First-principles data

When Ag2MgGeS2Se2 [Fmm2] is calculated with DFT-PBEsol, the cell volume per atom is 23.5 Å3/atom.
As measured, TiTe (P63/mmc) at ambient pressure has a volume of 20.34 Å³/atom (diffraction). When NiAs-type titanium monotelluride (at 1.5 GPa) is calculated with PET-OMAD-S (machine-learned potential), the cell volume per atom is 20.2 Å3/atom.